Calculated properties

trigonal ZrSn2PtS8 [P3m1, trigonal], uniaxial strain ε = +1% along [1-100]; r2SCAN+rVV10 (remark: doubtful); CBM effective mass 0.66 mₑ
trigonal Hf2SnSSe5 [P3m1, trigonal], (0001)-plane biaxial strain: +1%; MGGAC; CBM effective mass 0.49 mₑ
Ca3GeO5 [P-43m]; LDA; CBM effective mass 0.42 mₑ
hexagonal Al4SiC4, (0001)-plane biaxial strain: -3%; PBEsol; CBM effective mass 0.33 mₑ
cubic cadmium selenide [F-43m, cubic], ε = +2.25% along [111], all other strain components zero; OFR2; CBM effective mass 0.07 mₑ; vs measured: CdSe (F-43m): electron mass = 0.119 m_e (film, doped, 10.5 nm, 4.2 K, cyclotron resonance)
C2H7N3S2 [P-1]; LDA; CBM effective mass 2.33 mₑ
CsPbBr3 [P4/mbm], -3% uniaxial strain along [001]; HSE06 (remark: doubtful: the result may have an error that comes from the set-up or the analysis); CBM effective mass 0.25 mₑ
rhombohedral Pb2SeBr2 [R-3m, rhombohedral], uniaxial strain ε = -1.2% along [1-100]; rev-vdW-DF2; CBM effective mass 0.26 mₑ
MgPbSnS3 [P3m1]; BEEF-vdW; CBM effective mass 0.32 mₑ
MgZn5STe3Se2 [Pm]; TASK; CBM effective mass 0.20 mₑ
trigonal NaMgScI6 [P312, trigonal]; PBEsol (remark: doubtful); CBM effective mass 1.46 mₑ
3R-WS2 [R3m], +4.5% shear strain between [1-100] and [11-20]; LDA (remark: doubtful); CBM effective mass 0.56 mₑ
ilmenite zinc metastannate; PBEsol; CBM effective mass 0.19 mₑ
monoclinic C8H6Se2 [P21/c, monoclinic]; r2SCAN+D3(BJ) (remark: doubtful); CBM effective mass 2.42 mₑ
C12H6S6 [C2/c], on the lattice of C12H6Se6; rVV10; CBM effective mass 2.95 mₑ
RbCaLuF6 [P-6]; PBEsol; CBM effective mass 0.52 mₑ
K5AgO2Te [P4/mmm]; HSE06 (remark: doubtful); CBM effective mass 0.60 mₑ
RbKCu4Cl4I2 [Pm], +3% biaxial strain in the (100) plane; r2SCAN; CBM effective mass 0.40 mₑ
monoclinic WMoSSe3 [Pm, monoclinic], uniaxial strain ε = -0.8% along [010]; GFN1-xTB (tight binding) (remark: doubtful: it relaxed to a cell whose proportions differ from the given one's by over 8%); CBM effective mass 0.78 mₑ
triclinic C14H14Cl2N2OZn [P-1, triclinic], under 3 GPa; rVV10 (remark: doubtful: the cell isn't fully relaxed); CBM effective mass 5.42 mₑ
NaCaAs [F-43m], on the lattice of NaCaP; HSE06; CBM effective mass 0.54 mₑ
trigonal SrMoTeO6 [P312, trigonal]; PBEsol; CBM effective mass 1.88 mₑ
Fr3KBr4 [Cmmm], -1.5% uniaxial strain along [010]; HSE06; CBM effective mass 0.35 mₑ
monoclinic C30H18 [C2/c, monoclinic], under 8 GPa; AK13; CBM effective mass 0.96 mₑ